Simulation summary

Compound & System & Method & Mean atomic volume [Å^3/atom] & measured \\
\hline
fcc silver & at 5 GPa & r2SCAN & 16.6 & Ag (Fm-3m) at ambient pressure: volume = 17.05 Å³/atom (293 K, diffraction) \\